First-principles data

[r2SCAN+D4] RhSeI (P3m1): net magnetic moment μ = 0.00 Bohr magnetons per atom
[r2SCAN+U] NiHfO2F2 (I41md): mean atomic volume = 12.2 Å^3/atom
[DFT (PBE)] tetragonal USbAs (P4/nmm): mean atomic volume = 24.0 Å^3/atom [expt.: volume 24.32 Å³/atom (diffraction)]
[hybrid DFT (HSE06)] hexagonal KTaO2 (P63/mmc): mean atomic volume = 12.5 Å^3/atom
[DFT (r2SCAN)] triclinic lithium manganese hydroxyphosphate (P-1): density = 3.34 g cm⁻³, energy relative to the most stable decomposition products = -3 meV atom⁻¹, E_coh = 4.92 eV/atom
[r2SCAN+rVV10] Li(NH3)Cl (Pmn21): mean atomic volume = 11.9 Å^3/atom
[G0W0 with spin-orbit coupling] Hg3TeI (C2/m): calculated E_gap = 1.13 eV
[DFT (PBEsol)] monoclinic K2Pb2TeSe2 (C2/c): mean atomic volume = 36.6 Å^3/atom
[DFT (r2SCAN)] tetragonal Lu4In2O (I4/mmm): formation energy = -1.20 eV/atom
[DFT (r2SCAN)] Fe7Ni (Im-3m): maximum local moment m_max = 2.88 Bohr magnetons, saturation magnetisation μ_0M_s = 2.46 T, spin polarization ratio at the Fermi energy (absolute value) = 15 %, energy by which FM order is favored over the best competing order = 195 meV per magnetic atom
[r2SCAN+D4] monoclinic C3H2N2Cl12 (C2): formation energy = -0.20 eV/atom
[PBEsol+DMFT at 600 K with a fixed double counting, paramagnetic] Mn2C (Pnnm), double counting: fixed, kelvin: 600: E_g (DMFT, paramagnetic) = 0.0 eV, DMFT long-time local moment along one axis in the paramagnetic state, maximum over sites = 1.9 Bohr magnetons, highest DMFT-calculated instantaneous local moment along the quantization axis = 2.66 Bohr magnetons
[r2SCAN+U] orthorhombic NaW2O6 (Immm): density = 7.28 g cm⁻³, energy relative to the most stable decomposition products = -2 meV atom⁻¹, density of states at the Fermi level = 0.16 per eV per atom
[DFT (r2SCAN)] hexagonal HfTiNi6 (P63/mmc): net magnetic moment μ = 0.00 Bohr magnetons per atom
[PBE0] hexagonal BaThF6 (P-6): mean atomic volume = 18.4 Å^3/atom
[r2SCAN+rVV10] Gd2CBr2 (P-3m1): maximum local moment m_max = 6.95 Bohr magnetons, saturation magnetisation μ_0M_s = 1.34 T, energy by which FM order is favored over the best competing order = 0.0 meV per magnetic atom